Simulation summary

Task: estimate the PBEsol (partly with r2SCAN force constants) + T-matrix and Boltzmann transport result for a C dopant on an As site in ZB AsGa (charge -1, defect conc. 1E20 cm-3, w/o free-carrier scattering) (remark: the same calculation in r2SCAN missed its lab check on dopants that give free carriers).
Answer: lattice thermal conductivity at 300 K (with only the defect's mass change) 31.3 W/(m K)

Task: estimate the optB88-vdW//r2SCAN+rVV10 result for the reaction ethanedithiol → S* + C2H4* + S* + H* + H* (in which further bonds part too; ethanedithiol = 1,2-ethanedithiol) on bare W(110) (1.13 nm² cell) (remark: not checked against measurements; other bonds change too).
Answer: reaction energy (from the separated reactants to the adsorbed products, with the surface annealed) -8.36 eV

Task: estimate the PBE0-D3(BJ)/SMD//B3LYP-D4 result for the aqueous reaction H2O + SiH(SiH3)2(SiH2OH) → SiH2(OH)2 + SiH2(SiH3)2 (undissociated molecules at 1 mol/L in pure water, no explicit solvent) (remark: checked against only a few measurements).
Answer: Gibbs energy of reaction at 25 °C -87.8 kJ/mol

Q: What does DFT-PBEsol give for atomic S_ads on the (111) face of cubic Cu (Fm-3m, no. 225) (unreconstructed stepped (557) surface with 12.4 Å wide terraces and close-packed A-type steps ({100}-type microfacets), one S every 7.6 Å along the step direction) (remark: not checked against measurements)?
A: The binding energy to the step (from its best terrace site to its best step site, positive if it gathers at steps) is 0.50 eV, the change in the step energy per length (on moving the S from the terrace to the step) is -66 meV/Å, the log10 of the ratio of its best step site's occupancy to its best terrace site's (dilute Boltzmann estimate at 25 °C) is 8.4, the log10 of the ratio of its best step site's occupancy to its best terrace site's (dilute Boltzmann estimate at 200 °C) is 5.3 and the log10 of the ratio of its best step site's occupancy to its best terrace site's (dilute Boltzmann estimate at 400 °C) is 3.7.

Q: What does CCSD(T)//ωB97X-D3(BJ) give for the gas-phase dissociative ionization e⁻ + SnMe(OH) → Sn(OH) + CH3⁺ + 2 e⁻ (remark: not checked against measurements)?
A: The thermochemical threshold energy at 0 K is 12.28 eV.

Q: What does transition-state theory on rev-vdW-DF2//r2SCAN+rVV10 give for the reaction RuO4 → RuO4* (between the inhibitors) at a full inhibitor layer of acetylacetone (enol) (bound by Hacac → C5H7O2* + ½ H2; 3.4 per nm²) on bare TiN(100) surface (1.78 nm² periodic slab, gas held at 10 Pa) (remark: not checked against measurements; each molecule is taken to wait as the bound ion; from a constrained structure, not a true saddle; the top may be a constrained point on the way into the layer; with estimated vibrations)?
A: The log10 of the reaction probability per collision (250 °C) is -2.2.

Q: What does r2SCAN+rVV10 give for an F atom (in F5Mo; bonded to Mo, and to Si of the surface; one of 2 alike) of reacted MoF6 (split into F4Mo (on Ni and Si) and 2 × F (on Si)) on bare NiSi(010), in the setting Pnma, whose b is the shortest axis (coverage 0.89 per nm²) (remark: the thin slab distorts; the surface is metastable, as it has a lower form; other products may be lower)?
A: The bond length F-Mo is 2.21 Å, the bond length F-Si (to the surface) is 1.73 Å and the height above the adsorbate-free surface's top heavy atom is 1.8 Å.

Task: estimate the r2SCAN with half a core hole result for an O atom (neighbours Ga at 1.82 Å (which has 4 O), Zn at 2.01 Å (5 O), In at 2.03 Å (5 O)) in amorphous phase of In-Ga-Zn-O with 4:2:3 cation stoichiometry (quenched, defect-free, sample ID 4, 1 eV broadening applied, energy calibrant: measured ZnO peak) (remark: such values missed their lab check; a learned potential made the glass).
Answer: onset of the O K-edge absorption (where the cross-section reaches 0.25 Mb) 531.57 eV, centroid of the O K-edge absorption (over 528 to 548 eV) 538.93 eV, peak energy of the O K-edge absorption (1st of 2 peaks) 535.0 eV and peak energy of the O K-edge absorption (2nd of 2 peaks) 543.3 eV

Task: estimate the r2SCAN with semicore states result for a Ga atom (bonded to 4 O at 1.83 to 1.84 Å) in a-InGaZnO<sub>4</sub> (cooling rate 270 K/ps) (pristine, quenched model 2) (remark: such values missed their lab check; a learned potential made the glass; the sign means little, as η is near 1).
Answer: quadrupole coupling C_Q of ⁷¹Ga 14.1 MHz

Task: estimate the DFT-PBEsol result for Pt on Al's site in B2 NiAl (Pm-3m) (remark: not checked against measurements).
Answer: isotropic principal value of the elastic dipole (positive if it expands the crystal) 2.7 eV

Q: What does HISS give for the F_O defect in a-Ga-Zn-O (Ga/Zn = 1/1) (O site with Ga–O = 1.80 Å and Zn–O = 1.85, 1.96 Å before defect formation, E<sub>F</sub> = E<sub>CBM</sub>, chemical potentials from ½F<sub>2</sub> and ½O<sub>2</sub>) (remark: a learned potential made the glass; not checked against measurements; one site in one model; includes a lasting rearrangement of the glass)?
A: The formation energy (charge +1) is 0.31 eV.

Q: What does LAK on r2SCAN geometries give for an O atom (bonded to 2 In, 1 Ga and 1 Zn; 3.16 Å from the defect) at an O vacancy (charge 0; the missing O was bonded to 1 In and 3 Zn; nearest metals Zn at 1.5 Å, Zn at 1.6 Å, In at 2.0 Å, Zn at 3.1 Å and Ga at 3.6 Å) in amorphous phase of In-Ga-Zn-O with 2:1:2 cation stoichiometry (remark: such values missed their lab check; a learned potential made the glass)?
A: The quadrupole coupling C_Q of ¹⁷O is -1.85 MHz.

Q: What does CCSD(T)//ωB97X-D3(BJ) give for the vapor-phase elimination of atomic F from GaF<sub>2</sub>Cl to give GaFCl (remark: not checked against measurements)?
A: The bond dissociation energy at 0 K is 5.27 eV.

As measured, the (110) surface of Mo (Im-3m) has a work function of 4.95 eV ((110) face).
Q: What does RPBE on rescaled PBEsol geometries give for the (1 1 0) face of cubic Mo (Im-3m, no. 229) (unreconstructed surface) (remark: not checked against measurements)?
A: The work function is 4.38 eV.

Task: estimate the DFT-HSE06 result for a F dopant on a C site in 4H-CSi (4H polytype, charge 0, spin 1/2, on the quasi-cubic site of C, about Cs symmetry, nucleus: Si with 4 C at 1.88 to 1.89 Å, 2.87 Å from the atom with the most spin, mean of 2 alike) (remark: the isotropic part lacks core polarization).
Answer: isotropic ²⁹Si hyperfine coupling a -19.6 MHz and axial ²⁹Si hyperfine coupling b (A∥ = a + 2b) -0.79 MHz

Q: What does ωB97M-V//ωB97X-D3(BJ) give for gaseous Hf(O)H (name: hydridooxohafnium)?
A: The Hf 6s share of the orbital emptied by vertical ionization is 53 %, the Hf 5d share of the orbital emptied by vertical ionization is 29 %, the H 1s share of the orbital emptied by vertical ionization is 5 %, the share of the orbital emptied by vertical ionization that lies outside the free atoms' occupied shells is 11 % and the root-mean-square radius of the orbital emptied by vertical ionization is 1.8 Å.